Nd2Co2SiC (Immm): theory against experiment

Volume. Calculations give 17.74 Å³/atom with r2SCAN and 17.81 Å³/atom with PBE. Measurements give 17.99 Å³/atom (296 K, diffraction).